When Zr3CN2 in P-3m1, No. 164 is calculated with hybrid DFT (HSE06) (remark: doubtful: it includes the strain energy of another functional's geometry), the formation energy is -1.61 eV per atom.
When TaSbO5 in P4/n, No. 85 is calculated with DFT (PBEsol), the static dielectric constant is 24.5.
When V3Mo3Ge2 in R32, No. 155 is calculated with DFT (PBEsol), the volume is 13.8 Å³ per atom.
When ordered CdSe0.75Te0.25 in Cm, No. 8 is calculated with DFT (r2SCAN) (remark: without LO-TO splitting), the highest zone-center phonon frequency is 177 cm⁻¹.
When ordered CdS0.6Se0.4 in I-4m2, No. 119 is calculated with r2SCAN+D3(BJ), the computed smallest direct gap is 1.255 eV.
We ran hybrid DFT (HSE06) on CaBi2HfO6 in R3, No. 146 (-3.6% equibiaxial strain in (0001), other strain components zero) and found that its lowest optical phonon at the zone centre (negative if imaginary) is 76.43 cm⁻¹.
When Tl2ThSnS4 in P2/m, No. 10 is calculated with DFT (PBEsol) (remark: without LO-TO splitting), the highest zone-center phonon frequency is 283 cm⁻¹.
We ran DFT (r2SCAN) on In5AlP6 in Pmm2 (on the lattice of In5AlAs6) and found that its mean distance to the nearest neighbour is 2.574 Å and its mean distance from the P site to its 4 nearest neighbours is 2.614 Å.
When Ba3NbSn2O9 in P-3m1, No. 164 is calculated with MACE-MPA-0 (machine-learned potential), the volume is 14.8 Å³ per atom.
We ran r2SCAN+D3(BJ) on CaZn4SeTe4 in Imm2, No. 44 and found that its hole mass (harmonic mean over directions) is 0.658 m_e.
We ran vdW-DF on Zr2HfNbSe8 in C2/m, No. 12 and found that its formation energy is -1.28 eV per atom.
In the lab, PbO2 (β, P42/mnm) at ambient pressure shows an optical gap of 1.7 eV. We ran DFT (r2SCAN) on lead dioxide in Pnnm, No. 58 (external pressure of 3 GPa) (remark: doubtful: the gap is so narrow that the bands may be crossed or inverted) and found that its computed band gap is 0.14 eV.
We ran hybrid DFT (HSE06) on Y2CrN in R-3m, No. 166 (+3% equibiaxial strain in (0001), other strain components zero) and found that its density of states within about 0.2 eV of the Fermi level is 0.280 states/eV per atom, its spin polarisation near the Fermi level is 11.11 %, its largest spin moment on one atom is 4.430 μB, its energy relative to the unstrained cell is 22.41 meV/atom and its mean in-plane stress, positive in tension is 5.490 GPa.
When SrLuAgSe3 in C2/m, No. 12 is calculated with PET-MAD-S 1.6 (machine-learned potential), the elastic Debye temperature is 220.0 K.
When InAl3P3Sb in Pmm2, No. 25 (with the lattice vectors of GaAl3P3Sb) is calculated with hybrid DFT (HSE06), the computed smallest direct gap is 1.518 eV.
When unstrained SiP (Cmc21) is measured, the volume is 20.64 Å³/atom (293 K, diffraction). When silicon phosphide in P-3m1, No. 164 (+2% (0001) biaxial strain) is calculated with r2SCAN+D3(BJ), the volume is 20.8 Å³ per atom.